Compound, Space group, Case, measured, Functional, Average volume per atom [Å³/atom]
Cd2Zn2STe3, Cm, -, -, PBE+D3, 29.2
SiC, P3m1, -, "SiC (24-layer polytype, R3m): volume 10.37 Å³/atom (diffraction)", MACE-MPA-0 (machine-learned potential), 10.6
RuSn2, P42/mnm, -, RuSn2 (I4/mcm): volume 19.37 Å³/atom (diffraction), PBEsol, 23.4
TlBiSeTe, "R3m, #160", -1% (0001) biaxial strain, -, PBEsol, 31.0
Ti2NbVN4, "R3m, #160", -, -, MACE-MPA-0 (machine-learned potential), 9.7
Nb2ZrPdSi4, Pm, -, -, PET-OMat-S (machine-learned potential), 16.1
WNb6, Fmmm, -1.2% uniaxial strain along [100], -, GFN1-xTB (tight binding), 18.5
CoRu3Si4, "Pm, #6", under 8 GPa pressure, -, PET-OMat-S (machine-learned potential), 12.7
Ta3VC2, "P63/mmc, #194", -, -, PBEsol, 13.0
In5NP3As, "Imm2, #44", -, -, r2SCAN+D3(BJ), 23.5
CdHgSSe, "R3m, #160", +2.4% strain applied along the [0001] axis, -, LAK, 29.3
MgMnSc4Se8, "F-43m, #216", -, -, PBEsol, 23.9
Ta2W3, "C2/m, #12", -, -, PET-OMat-S (machine-learned potential), 16.9
YZnSi, "P-62m, #189", -, -, PBE, 19.2
FeNiB2, "I-4m2, #119", -4.5% (110) biaxial strain, -, PBEsol, 7.4
GeSi2O6, "C222, #21", -, -, PBE, 15.0